We ran HSEsol on tetragonal CaCdBe(SO₄)F₄ (I4̄m2, no. 119) and found that its calculated band-gap energy is 6.61 eV.

When monoclinic CsTlMgSnO₄ (P2₁, no. 4) is calculated with DFT-HSE06, the calculated band-gap energy is 4.29 eV.

When tetragonal Pb₂Sn₅O₁₄ (P4₂/mnm, no. 136) is calculated with DFT-HSE06, the calculated band-gap energy is 1.76 eV.

We ran HSE06 with spin-orbit coupling on monoclinic ordered SnTe₀.₅S₀.₅ (P2₁/m, no. 11) and found that its calculated band-gap energy is 0.76 eV.

When LiInSi2N4 (Pc) is calculated with DFT-r2SCAN, the calculated band-gap energy is 3.12 eV.

When orthorhombic Nb₁₁VSi₁₁B (Amm2, no. 38) is calculated with DFT-r2SCAN, the calculated band-gap energy is 0.00 eV.

We ran rev-vdW-DF2 on monoclinic Pt₂Br₃F₅ (P2₁, no. 4) and found that its calculated band-gap energy is 0.98 eV.

When tetragonal Zn₅S₃F₄ (P4̄m2, no. 115) is calculated with DD-r2SCANH with spin-orbit coupling, the calculated band-gap energy is 4.84 eV.

We ran GW (G0W0@r2SCAN) on cubic ordered Mg₀.₉₃₇₅Zn₀.₀₆₂₅O (Im3̄m, no. 229) and found that its calculated band-gap energy is 7.62 eV.

When monoclinic CuSb(PO₄)₂ (C2/m, no. 12) is calculated with DFT-r2SCAN, the calculated band-gap energy is 0.83 eV.

We ran r2SCANh on triclinic Ag₁₅CuTa₁₅NbO₄₈ (P1, no. 1) and found that its calculated band-gap energy is 1.76 eV.

When tetragonal Cu₄TiSe₄ (I4̄2m, no. 121) is calculated with DFT-HSE06, the calculated band-gap energy is 2.12 eV. As measured, Cu4TiSe4 (cubic, sulvanite-related 2x2x2 superstructure, F-43c) has a band gap of 1.15 eV (film, spectroscopic ellipsometry).

We ran DFT-r2SCAN on triclinic Lu₁₅TaW₇TcO₄₈ (P1, no. 1) and found that its calculated band-gap energy is 1.95 eV.

We ran DFT-HSE06 on Cu4Mo5O17 (P-1) and found that its calculated band-gap energy is 1.67 eV.

When rhombohedral KBe₆I₁₃ (R3̄, no. 148) is calculated with r2SCAN+rVV10, the calculated band-gap energy is 3.04 eV.

When rhombohedral Ba₃SiO (R3̄c, no. 167) is calculated with r2SCAN+rVV10, the calculated band-gap energy is 0.24 eV. When Ba3SiO (orthorhombic inverse perovskite, Pnma) is measured, the band gap is 0.62 eV (ceramic, 300 K, diffuse reflectance).

We ran r2SCAN+rVV10 on rhombohedral In₃Sn₂Te₆ (R3̄m, no. 166) and found that its calculated band-gap energy is 0.00 eV.

When tetragonal lanthanum(III) tungstate (P4̄2₁m, no. 113) is calculated with DFT-HSE06, the calculated band-gap energy is 5.95 eV.

We ran DFT-r2SCAN on orthorhombic BeGeAs₂ (Pca2₁, no. 29) and found that its calculated band-gap energy is 0.89 eV.

We ran DFT-HSE06 on Ag2BeSiO4 (Pca21) and found that its calculated band-gap energy is 2.32 eV.

We ran r2SCANh on monoclinic PdGe₁₁O₂₄ (C2/c, no. 15) and found that its calculated band-gap energy is 3.33 eV.

We ran DFT-HSE06 on monoclinic thorium pyrophosphate (P2₁, no. 4) and found that its calculated band-gap energy is 7.30 eV.

We ran DFT-HSE06 on CaMn(BO3)2 (R-3c) and found that its calculated band-gap energy is 3.87 eV.

When monoclinic Mg₂Cr₈Ir₄Pd₉Ag (Pm, no. 6) is calculated with DFT-HSE06, the calculated band-gap energy is 0.00 eV.

We ran DFT-HSE06 on rhombohedral carbonyl sulfide (R3m, no. 160) and found that its calculated band-gap energy is 5.90 eV.

We ran DFT-HSE06 on triclinic Ca₂CoMnSi₂O₁₀ (P1̄, no. 2) and found that its calculated band-gap energy is 1.84 eV.

When tetragonal ordered PbZr₀.₇₅Ti₀.₂₅O₃ (I4mm, no. 107) is calculated with G0W0 with spin-orbit coupling, the calculated band-gap energy is 3.52 eV.

When BeCdSn2P4 (I-4) is calculated with DFT-HSE06, the calculated band-gap energy is 1.61 eV.

We ran G0W0 with spin-orbit coupling on orthorhombic BaNb₂MoO₆ (Cmcm, no. 63) and found that its calculated band-gap energy is 2.01 eV.

When AlHfTaN4 (P4122) is calculated with DFT-r2SCAN, the calculated band-gap energy is 0.84 eV.

We ran r2SCAN+rVV10 on tetragonal Hf₂ZnBi₂ (I4/mmm, no. 139) and found that its calculated band-gap energy is 0.00 eV.

We ran DFT-HSE06 on orthorhombic LuMg₂O₂(BO₃) (Pbam, no. 55) and found that its calculated band-gap energy is 6.24 eV.